First-principles data

PbSc4Te3 in No. 221; PBEsol; calculated band gap 0.00 eV
AgAs2BiSe6, 2D form, same cell size and shape as AgP2BiSe6; PBEsol; calculated band gap 0.71 eV
PtNbGe in No. 62; HSE12s+SOC; calculated band gap 0.00 eV [measured: band gap 0 eV (metallic, no gap)]
Al4NiRh2 in No. 166, -3% (0001) biaxial strain; LDA; calculated band gap 0.00 eV
Ag8Ni in No. 139, [001]–[100] shear strain: +6.75%; PBEsol; calculated band gap 0.00 eV
Pt3Ti in No. 59; HSEsol; calculated band gap 0.00 eV
Sn4SSe6Te in P3m1, +1.5% uniaxial strain along [11-20]; HISS; calculated band gap 0.00 eV
LiScNiSi in F-43m; r2SCAN; calculated band gap 0.81 eV
Au5MgP in No. 123; HSE06; calculated band gap 0.00 eV
SC16 GaAs in Pa-3, +1% uniaxial strain along [110]; HSE06; calculated band gap 0.00 eV [measured: unstrained GaAs (F-43m): band gap 1.42 eV (300 K, bulk)]
B-tantala; GW (G0W0 from r²SCAN); calculated band gap 4.70 eV [measured: Ta2O5 (phase not stated): band gap 4.0 eV (n-type)]
C3H12GaN in No. 160; HSE06+D3(BJ); calculated band gap 6.86 eV
FeCrV2 in No. 225; AM05; calculated band gap 0.00 eV
BeRbP in No. 194; LDA; calculated band gap 0.60 eV
Cu3AgCd2Si2O4Te4 in C2; HSE06; calculated band gap 1.51 eV
MnS6F2 in No. 12, ε_biax = -3.6% in the (010) plane, all other strains zero; HSE06; calculated band gap 2.22 eV
PtSn2NbTe8 in No. 10; HSE06+D3(BJ); calculated band gap 0.00 eV
CdMgSe2 in No. 12, same cell size and shape as MgPbSe2; LAK; calculated band gap 0.83 eV
boron triiodide (BI3) in No. 176, P = 8 GPa; optB86b-vdW; calculated band gap 1.72 eV
Ba2CdBi2 in Cmc21; HSE06; calculated band gap 0.47 eV
phosphorus trifluoride (PF3) in No. 40, P = 8 GPa; HSE06+D3; calculated band gap 7.24 eV
Ti2ZrHfSe8, 2D form, εyy = +1%, other strain components zero, y in-plane and ⊥ shortest lattice vector; HSE06; calculated band gap 0.66 eV
Fe5WSi4 in P4/mmm; HSE06; calculated band gap 0.00 eV
C6H15Cl3CuN2O in Pna21, at 1 GPa; HSE06+D3(BJ); calculated band gap 3.26 eV
FrKCuAuTe2 in P3m1; HSE06; calculated band gap 0.30 eV
HfPb4Ba2O8 in No. 139, P = 3 GPa; N12-SX; calculated band gap 1.86 eV
c-hafnium(IV) nitride, uniaxial strain ε = -1.2% along [111]; HISS; calculated band gap 2.43 eV [measured: unstrained Hf3N4 (cubic (c-Hf3N4), I-43d): band gap 1.8 eV]
Ca3Sr2Ba in No. 123; PBEsol; calculated band gap 0.00 eV
In3Ni4Ti in No. 139; SCAN; calculated band gap 0.00 eV
413 MAX phase AlTi4N3, +3% (10-10) biaxial strain; HSE06; calculated band gap 0.00 eV [measured: unstrained AlTi4N3 (P63/mmc): band gap 0 eV (a metal, no gap)]
InWO4 in No. 164; r²SCANh; calculated band gap 5.14 eV
C10H10F6IN2P in No. 12, -1.5% (100) biaxial strain; HSE06+D3(BJ); calculated band gap 4.69 eV